First-principles data

Q: What does DFT-PBE give for a 2D sheet of ordered Zn0.5Cd0.5PS3 (both in-plane lattice constants changed by -1%)?
A: The calculated direct band gap is 2.509 eV.

Task: estimate the DFT-PBEsol result for CuGaW2O8 (space group P2).
Answer: volume per atom 10.6 Å3/atom

Q: What does PBEsol+D3(BJ)-ATM give for trigonal Ga3P2As (space group P3m1, #156)?
A: The volume per atom is 20.4 Å3/atom.

Q: What does SevenNet-0 (machine-learned potential) give for Gd3ZnC (space group Pm-3m)?
A: The isotropic aggregate VP is 3.985 km/s, the polycrystalline transverse sound velocity is 2.112 km/s and the Debye temperature from elastic constants is 243.7 K.

Task: estimate the GW (G₀W₀@PBE) result for tetragonal ScNbO4 (space group P-4m2, #115) (under 3 GPa) (remark: doubtful: the step to a band edge, which was taken from another method's bands, may not hold here).
Answer: calculated electronic band gap 3.00 eV
Experiment gives ScNbO4 (monoclinic wolframite-type, P2/c) at ambient pressure a band gap of 4.8 eV (powder, UV-vis diffuse reflectance).

Task: estimate the PET-OMat-S (machine-learned potential) result for orthorhombic LaPtInSi2 (space group Pmm2, #25) (uniaxial [100] strain of +1%).
Answer: volume per atom 20.6 Å3/atom

Task: estimate the rVV10 result for trigonal HfSnS2Se2 (space group P3m1, #156) (remark: without LO-TO splitting).
Answer: highest-frequency Γ mode without LO–TO splitting 306 cm-1

Q: What does DFT-r2SCAN give for beta-WP2?
A: The volume per atom is 14.8 Å3/atom.
As measured, WP2 (Cmc21) has a volume of 14.64 Å³/atom (diffraction).

Q: What does MACE-MPA-0 (machine-learned potential) give for tetragonal MoZr2VN4 (space group P4mm, #99)?
A: The volume per atom is 11.2 Å3/atom.

Q: What does DFT-PBE give for tetragonal Sr2RuNbO6 (space group P4/mmm, #123) (-1.6% (110) biaxial strain)?
A: The DOS near EF (about ±0.2 eV) is 0.250 states/eV per atom, the spin polarization around the Fermi energy is -43.73 %, the maximum spin magnetic moment on a single atom is 0.875 Bohr magnetons, the strain energy is 6.789 meV per atom and the mean in-plane stress σ∥ (positive = tensile) is -5.217 GPa.

Task: estimate the MACE-MPA-0 (machine-learned potential) result for rhombohedral MgB2HfO6 (space group R-3, #148).
Answer: formation energy -3.01 eV atom⁻¹

Task: estimate the DFT-r2SCAN result for zinc-blende SiGe (space group F-43m).
Answer: volume per atom 21.5 Å3/atom

Q: What does r2SCAN+rVV10 give for orthorhombic Sr2BiTaO6 (space group Pmm2, #25)?
A: The formation energy is -2.69 eV atom⁻¹.

Q: What does DFT (LDA) give for tetragonal WO3 (space group P4/nmm, #129)?
A: The volume per atom is 13.6 Å3/atom.
When WO3 (P4/nmm) is measured, the volume is 13.83 Å³/atom (diffraction).

Task: estimate the DFT-PBE result for monoclinic MnCrOS (space group Pm, #6).
Answer: volume per atom 14.2 Å3/atom

Q: What does HSE03 give for a sheet of WSe2?
A: The WF is 4.37 eV.